Calculated properties

PBE+D3(BJ) predicts that AlSbO4 in P3221, trigonal has a computed band gap of 2.44 eV. PBE gives TaV2 in Fd-3m, cubic (fixed ZrV2 cell) a density of states at the Fermi level of 2.018 states/eV per atom. optB88-vdW gives Au3Cd in Pm-3m, cubic a lowest optical phonon at the zone centre (negative if imaginary) of 70.08 cm⁻¹. PBEsol predicts that HgAl2Te4 in I-4, tetragonal (P = 4 GPa) has a change in volume of -9.429 %. LDA gives AlBNSb in P3m1 (remark: without LO-TO splitting) a highest zone-center phonon frequency of 890 cm-1. HSEsol predicts that CuAu-I ordered In0.5Ga0.5As in P-4m2, tetragonal has a computed smallest direct gap of 0.279 eV. Experimentally, In0.5Ga0.5As (alloy, F-43m) has a band gap of 0.72 eV (polycrystal, 300 K, direct, n = 5e16 to 2.5e18 cm-3, photoconductivity). SevenNet-l3i5 (machine-learned potential) gives Zr2Cr2WRe in C2/m, monoclinic a shear modulus (Hill average) of 35.26 GPa and a Young's modulus (Hill average) of 99.72 GPa. PBEsol predicts that InAlSbAs in R3m (remark: doubtful: the gap is so narrow that the bands may be crossed or inverted) has a computed smallest direct gap of 0.035 eV. PBE+D3(BJ) gives BiSbS3 in C2/m a computed band gap of 0.62 eV. MACE-MPA-0 (machine-learned potential) predicts that SiGe in R3m has a volume of 21.7 Å³/atom. PBE gives Mn3S4 in Fd-3m (remark: not the ground state) a density of states within about 0.4 eV of the Fermi level of 0.784 states/eV per atom, a spin polarisation near the Fermi level of 7.59 % and a largest spin moment on one atom of 4.019 μB. PBE gives Hf4ZrTa5Si6 in P3, trigonal (remark: doubtful: it includes the strain energy of another functional's geometry) a formation energy of -0.61 eV/atom. PBEsol gives tetragonal PbTiO3 in P4mm, tetragonal (biaxially strained by +2.4% in the (001) plane) a computed band gap of 1.65 eV. LDA predicts that InTe in R3m has a volume of 34.2 Å³/atom. In experiments on InTe (Fm-3m), the volume is 29.22 Å³/atom (diffraction). PBEsol gives ordered Hf0.25Zr0.25Ti0.5O2 in P2, monoclinic (remark: without LO-TO splitting) a highest zone-center phonon frequency of 809 cm-1. LDA gives CoNi3Si8 in P4/mmm, tetragonal (shear strain of +3.38% between the [110] and [001] directions) a mean distance to the nearest neighbour of 2.281 Å, a shortest distance from Si to its first shell of neighbours of 2.278 Å and a longest distance from Si to its first shell of neighbours of 2.715 Å. PBE predicts that a sheet of FeI2 has a lattice constant a of 4.029 Å, a mean distance to the nearest neighbour of 2.830 Å, a height between the outermost atoms of 3.224 Å, a shortest distance from I to its first shell of neighbours of 2.830 Å and a longest distance from I to its first shell of neighbours of 2.830 Å. PBEsol gives ordered Si0.5Ge2.5N4 in Pm, monoclinic (uniaxially strained by -1.5% along [010]) a volume of 11.9 Å³/atom. PET-OMat-S (machine-learned potential) gives Sr2FeMnO6 in Fm-3m, cubic (remark: without LO-TO splitting) a highest zone-center phonon frequency of 613 cm-1. LDA predicts that AuInO2 in R-3m, rhombohedral (remark: without LO-TO splitting) has a highest zone-center phonon frequency of 645 cm-1. rigid-ion Morse (force field) gives Ba3Ti2SnO9 in Cmmm, orthorhombic a shear modulus (Hill average) of 89.31 GPa, a Young's modulus (Hill average) of 225.8 GPa, a Poisson's ratio (Hill average) of 0.264, a longitudinal speed of sound in a polycrystal of 6.572 km/s, a transverse speed of sound in a polycrystal of 3.721 km/s and an elastic Debye temperature of 521.0 K. r2SCAN gives InGa3Sb4 in P3m1 a volume of 30.5 Å³/atom. PET-OMAD-S (machine-learned potential) gives cubic AlSb a volume of 29.2 Å³/atom. When it is measured, the volume is 28.86 Å³/atom (diffraction). PBE predicts that LaSi2NbO8 in I-4m2, tetragonal has a formation energy of -2.79 eV/atom.